First-principles data

- Ga2SbS4 (I4/m, no. 87): DFT (PBEsol) bulk modulus B 24 GPa
- RbCsMgBr4 (I4mm, no. 107): PET-OMat-S (machine-learned potential) bulk modulus B 14 GPa
- alpha-gallium oxide (R-3c, no. 167): r2SCAN meta-GGA bulk modulus B 233 GPa; vs measured: bulk modulus = 220 GPa (powder, synchrotron X-ray diffraction in a diamond-anvil cell)
- LuGa3Al2 (P-3m1, no. 164): MACE-MPA-0 (machine-learned potential) bulk modulus B 69 GPa
- AgGaGeS4 (I-4): PET-OMAD-S (machine-learned potential) bulk modulus B 39 GPa
- Ta3Pd2 (I4/mmm, no. 139): EAM (force field) bulk modulus B 171 GPa
- Pb2TiNbO6 (P4/mmm, no. 123): PET-OMat-S (machine-learned potential) bulk modulus B 173 GPa
- Fr2NaScBr2Cl4 (I4/mmm, no. 139): DFT (PBEsol) bulk modulus B 20 GPa